Simulation summary

Zr₂Hf₂CN₂ in R3m, neutral missing Hf atom (v(Hf)) (6-fold site), 28-atom cell by GGA-PBEsol → near-Fermi-level density of states (DOS, window half-width ≈ 0.4 eV) 0.462 states/eV per atom
MoSi₃C₄ in P3m1, neutral missing C atom (v(C)) (site 3 of 4), 32-atom cell by GGA-PBEsol → near-Fermi-level density of states (DOS, window half-width ≈ 0.4 eV) 0.353 states/eV per atom
6R-PbI2 in R-3m by PET-MAD-S 1.6+D3(BJ) (machine-learned potential) → cell volume per atom 42.6 Å3/atom; vs experimental value: volume 41.84 Å³/atom (diffraction)
TiSnSe4 in C2/m, sheet, 1 layer by LDA (remark: doubtful: it includes the strain energy of another functional's geometry) → ΔEf -0.61 eV per atom